Simulation summary

ordered Ba0.5Sr0.5SeO4 in R-3; r2SCAN+D3(BJ); theoretical direct band gap: 4.821 eV
potassium metazirconate (K2ZrO3) in Cmmm; DFT-r2SCAN; formation energy from the elements: -2.55 eV/atom
MnNi5P in P4/mmm; DFT-PBEsol; incompressibility: 209 GPa
NaAgC2 in P4/mmm; DFT-PBEsol (remark: without LO-TO splitting); highest phonon wavenumber at q = 0 (without LO–TO splitting): 1985 cm^-1; vs experimental value: highest zone-centre phonon = 1965 cm⁻¹ (powder, Raman)
Au3AsTe4 in I-42m; PET-OMat-S (machine-learned potential); formation energy from the elements: -0.01 eV/atom
pilsenite (Bi4Te3) in R-3m; DFT-r2SCAN (remark: without LO-TO splitting); highest phonon wavenumber at q = 0 (without LO–TO splitting): 138 cm^-1; vs experimental value: Bi4Te3 (R-3m): highest zone-centre phonon = 132.2 cm⁻¹ (film, 50 nm, Raman)
MnFePtGa in F-43m; MACE-MPA-0 (machine-learned potential); mean atomic volume: 13.8 A^3/atom
WTiRuNi in Pmmm; DFT-PBEsol; isotropic Poisson ratio (VRH): 0.366; longitudinal wave velocity of the polycrystalline aggregate: 5.385 km/s; isotropic aggregate VS: 2.479 km/s; Debye temperature (elastic): 348.1 K
orthorhombic magnesium silicon nitride in Pna21, (001) plane strained biaxially by +0.8%; DFT-r2SCAN; lowest optical phonon frequency at Γ (imaginary shown as negative): 226.6 cm^-1; one-third of the trace of the high-frequency dielectric tensor: 4.088; static refractive index n(0) averaged over directions: 2.022
Na3PS3 in R3m; DFT-PBEsol; incompressibility: 23 GPa
NbRhCo3Ni in R3m; DFT-PBEsol; ΔH_mix relative to NbRhNi4 (F-43m) and NbRhCo4 (F-43m): 13.81 meV/atom; isotropic Poisson ratio (VRH): 0.305; longitudinal wave velocity of the polycrystalline aggregate: 6.175 km/s; isotropic aggregate VS: 3.270 km/s; Debye temperature (elastic): 476.2 K
Mn2Au3Cu in P4/mmm; PBEsol+DMFT; largest paramagnetic-state d-shell local moment at long times: 3.727 μ_B; instantaneous d-shell moment (maximum over sites): 3.829 μ_B
ordered Zn0.5Hg0.5S in Pmn21, (001) plane strained biaxially by -0.75%; PET-OMAD-S (machine-learned potential); strain energy: 0.538 meV/atom; mean in-plane normal stress in the tension-positive convention: -0.517 GPa
ordered Cs0.5K0.5HS in Pm, (100) plane strained biaxially by +2%; GW (G0W0@HSE06); theoretical E_gap: 5.71 eV
CaZnAsI in R-3m; rVV10 (remark: without LO-TO splitting); highest phonon wavenumber at q = 0 (without LO–TO splitting): 238 cm^-1
ordered Cs0.5K0.5Li2As0.5P0.5 in Pmm2; DD-RSH-CAM; theoretical direct band gap: 1.767 eV
BaPb3O4 in I4mm, +0.75% uniaxial strain along [100]; SevenNet-0 (machine-learned potential); strain energy: 0.309 meV/atom; tension-positive uniaxial stress: 0.621 GPa
MgCdSeS in P1; DFT-PBEsol; low-frequency dielectric constant: 10.0
Sc6CoNi3Zn2 in I4mm; r2SCAN+rVV10; DOS near EF (about ±0.4 eV): 0.629 states/eV per atom
ordered Cd0.2Zn0.8Se0.8Te0.2 in Imm2; DFT-PBEsol; formation energy from the elements: -0.58 eV/atom
ordered Cd0.75Mg0.25S0.25Te0.75 in P3m1; DFT-PBEsol; theoretical direct band gap: 0.518 eV
ordered YSc0.5In0.5N2 in Cmmm, pressurized to 7.5 GPa; PET-MAD-S 1.6 (machine-learned potential); mean atomic volume: 12.9 A^3/atom
ordered In0.25Al0.75Sb in P3m1; AM05; mean atomic volume: 30.8 A^3/atom
AgCuTl2S4 in I-42m, +3.6% biaxial strain in the (001) plane; DFT-HSE06; mean atomic volume: 24.4 A^3/atom
Mg2PtAg in P4/mmm; PET-MAD-S 1.6 (machine-learned potential) (remark: without LO-TO splitting); highest phonon wavenumber at q = 0 (without LO–TO splitting): 282 cm^-1
Be2CdZn2Te5 in I-4m2; DFT-PBEsol; elastic stiffness coefficient c13: 40.47 GPa; elastic stiffness coefficient c33: 78.30 GPa; elastic stiffness coefficient c44: 31.00 GPa; isotropic Poisson ratio (VRH): 0.290; longitudinal wave velocity of the polycrystalline aggregate: 3.909 km/s; isotropic aggregate VS: 2.126 km/s
ordered Ta0.5Nb0.5GeSi in Amm2; AM05; DOS near EF (about ±0.2 eV): 0.296 states/eV per atom
molybdenum monophosphide (MoP) in Fm-3m; DFT (LDA); mean atomic volume: 14.5 A^3/atom; vs experimental value: MoP (P-6m2): volume = 14.35 Å³/atom (diffraction)
aluminium monoselenide (AlSe) in R-3m; DFT-r2SCAN; theoretical direct band gap: 2.556 eV
Cs3NaTe in Pm-3m; PET-MAD-S 1.6 (machine-learned potential); formation energy from the elements: -0.63 eV/atom
WTi3SSe7 in P3m1, constrained to the WMo3SSe7 lattice; r2SCAN+D3(BJ); DOS near EF (about ±0.4 eV): 0.273 states/eV per atom
IrPt2Ni in Pmmm; PBEsol+DMFT; largest paramagnetic-state d-shell local moment at long times: 0.262 μ_B; instantaneous d-shell moment (maximum over sites): 1.053 μ_B; mass enhancement factor: 1.325